Simulation summary

[mBEEF] Sn3Si4C3 (No. 160), ε_biax = +3% in the (0001) plane, all other strains zero (remark: doubtful): density of states within about 0.2 eV of the Fermi energy = 0.068 states/eV per atom
[LAK] Hf2C (No. 164), lattice fixed to that of Ta2C: computed E_g = 0.0 eV
[r2SCAN meta-GGA] CaLaSi2 (Cmcm): crystal density = 3.925 g/cm^3, mean NN distance = 2.768 Å, cell length a = 4.565 Å, lattice constant b = 13.17 Å, cell parameter along the c axis = 6.620 Å, mean distance between the calcium site and the 6 closest atoms = 3.137 Å
[DFT (PBEsol)] AlB2-type ScB2 (P6/mmm): V/N = 10 Å3/atom [measured: volume = 10.08 Å³/atom (diffraction)]